Simulation summary

DFT-PBEsol gives GeSn2N4 in P21/m a softest optical mode frequency at q = 0 (negative if unstable) of 36.52 cm-1.
DFT (LDA) predicts that Pd2InBi in #31 (remark: doubtful: it includes the strain energy of another functional's geometry) has an E_f of -0.4 eV atom⁻¹.
SCAN gives NiAs-type MoN in P63/mmc a density of states within about 0.2 eV of the Fermi energy of 0.834 states/eV per atom and a mean magnitude of the group velocity on the Fermi surface of 3.469 10⁵ m/s.
DFT-PBE predicts that MgSiN2 in #166 has a softest optical mode frequency at q = 0 (negative if unstable) of 272.6 cm-1 and an average electronic part of the relative permittivity of 5.176.
DFT-PBE predicts that SrHfO3 in Imma has a maximum distance from O to its first-shell neighbors of 2.102 angstrom.
DFT-PBEsol gives KLaTi2O6 in #123 (-1.2% equibiaxial strain in (001)) a softest optical mode frequency at q = 0 (negative if unstable) of 92.21 cm-1, an average electronic part of the relative permittivity of 6.442, a zero-frequency electronic refractive index (directional average) of 2.538 and a ne − no of -0.023.
DFT-PBEsol gives ReO3-type WO3 a softest optical mode frequency at q = 0 (negative if unstable) of -278.6 cm-1.
r²SCAN+D3(BJ) gives Hf2ZrS5Se in #156 (+1.5% equibiaxial strain in (0001)) a volume of 23 A^3/atom.
DFT-PBE predicts that HfOs in #221 (remark: doubtful) has a mean magnitude of the group velocity on the Fermi surface of 6.464 10⁵ m/s.
DFT-PBE gives B2 ScRu (-0.75% equibiaxial strain in (001)) a volume of 16 A^3/atom. Experimentally, unstrained ScRu (Pm-3m) has a volume of 16.43 Å³/atom (diffraction).
SevenNet-0 (machine-learned potential) predicts that RuCoCu4Al6 in #10 has a volume of 14 A^3/atom.
DFT-PBEsol predicts that ZnHfP2 in R3m (at 2 GPa) has a volume of 21 A^3/atom.